{"formula": "VSiO3", "sg": "R-3, #148", "case": "temperature: 300", "xc": "Boltzmann equation in the hybrid HSE06", "remark": "without scattering by spins", "average lattice thermal conductivity at 300 K (HSE06) [W/(m·K)]": 32.8, "lowest directional lattice thermal conductivity at 300 K from the Boltzmann transport equation with HSE06 [W/(m·K)]": 31.65, "ratio of maximum to minimum directional lattice thermal conductivity at 300 K from the Boltzmann transport equation with HSE06": 1.05}
{"formula": "PtSbAs", "sg": "Pca21", "case": "temperature: 300", "xc": "Boltzmann equation in the hybrid HSE06", "remark": "k-mesh untested", "average lattice thermal conductivity at 300 K (HSE06) [W/(m·K)]": 22.6, "lowest directional lattice thermal conductivity at 300 K from the Boltzmann transport equation with HSE06 [W/(m·K)]": 22.10, "ratio of maximum to minimum directional lattice thermal conductivity at 300 K from the Boltzmann transport equation with HSE06": 1.05}
{"formula": "ordered In0.25Ga0.25Al0.5N", "sg": "P-4m2, #115", "case": "temperature: 300", "xc": "Boltzmann equation in the hybrid HSE06", "average lattice thermal conductivity at 300 K (HSE06) [W/(m·K)]": 97.0, "lowest directional lattice thermal conductivity at 300 K from the Boltzmann transport equation with HSE06 [W/(m·K)]": 51.91, "ratio of maximum to minimum directional lattice thermal conductivity at 300 K from the Boltzmann transport equation with HSE06": 2.31, "HSE06-BTE average phonon linewidth normalized by frequency at 300 K [%]": 0.30, "coherence fraction κC/κL at 300 K (HSE06, BTE) [%]": 0.00}
{"formula": "LuHfTaO3", "sg": "P-6", "case": "temperature: 300", "xc": "Boltzmann equation in the hybrid HSE06", "average lattice thermal conductivity at 300 K (HSE06) [W/(m·K)]": 18.6, "lowest directional lattice thermal conductivity at 300 K from the Boltzmann transport equation with HSE06 [W/(m·K)]": 16.13, "ratio of maximum to minimum directional lattice thermal conductivity at 300 K from the Boltzmann transport equation with HSE06": 1.46, "HSE06-BTE average phonon linewidth normalized by frequency at 300 K [%]": 1.03, "coherence fraction κC/κL at 300 K (HSE06, BTE) [%]": 0.82}
{"formula": "SnS2", "sg": "Fd-3m, #227", "case": "temperature: 300", "xc": "Boltzmann equation in the hybrid HSE06", "average lattice thermal conductivity at 300 K (HSE06) [W/(m·K)]": 6.4, "lowest directional lattice thermal conductivity at 300 K from the Boltzmann transport equation with HSE06 [W/(m·K)]": 6.41, "ratio of maximum to minimum directional lattice thermal conductivity at 300 K from the Boltzmann transport equation with HSE06": 1.00, "HSE06-BTE average phonon linewidth normalized by frequency at 300 K [%]": 2.10, "coherence fraction κC/κL at 300 K (HSE06, BTE) [%]": 5.02, "experiment": "SnS2 (P-3m1): thermal conductivity 3.45 W/(m K) (nanostructure, 16 nm, in the basal plane, 295 K, microfabricated thermoelectric measurement platform)"}
{"formula": "HgGa2O4", "sg": "Pnma, #62", "case": "temperature: 300", "xc": "Boltzmann equation in the hybrid HSE06", "average lattice thermal conductivity at 300 K (HSE06) [W/(m·K)]": 6.97, "lowest directional lattice thermal conductivity at 300 K from the Boltzmann transport equation with HSE06 [W/(m·K)]": 3.62, "ratio of maximum to minimum directional lattice thermal conductivity at 300 K from the Boltzmann transport equation with HSE06": 3.61, "mean relative phonon linewidth at 300 K (HSE06) [%]": 2.0, "coherence fraction κC/κL at 300 K (HSE06, BTE) [%]": 6.00}
{"formula": "AlAsO4", "sg": "Cmmm, #65", "case": "temperature: 300", "xc": "Boltzmann equation in the hybrid HSE06", "average lattice thermal conductivity at 300 K (HSE06) [W/(m·K)]": 51.1, "lowest directional lattice thermal conductivity at 300 K from the Boltzmann transport equation with HSE06 [W/(m·K)]": 27.15, "ratio of maximum to minimum directional lattice thermal conductivity at 300 K from the Boltzmann transport equation with HSE06": 2.59, "HSE06-BTE average phonon linewidth normalized by frequency at 300 K [%]": 0.83, "coherence fraction κC/κL at 300 K (HSE06, BTE) [%]": 0.64}
{"formula": "ZnGeTeO6", "sg": "P42nm, #102", "case": "temperature: 300", "xc": "Boltzmann equation in the hybrid HSE06", "average lattice thermal conductivity at 300 K (HSE06) [W/(m·K)]": 15.5, "lowest directional lattice thermal conductivity at 300 K from the Boltzmann transport equation with HSE06 [W/(m·K)]": 15.33, "ratio of maximum to minimum directional lattice thermal conductivity at 300 K from the Boltzmann transport equation with HSE06": 1.04, "HSE06-BTE average phonon linewidth normalized by frequency at 300 K [%]": 1.20, "coherence fraction κC/κL at 300 K (HSE06, BTE) [%]": 3.10}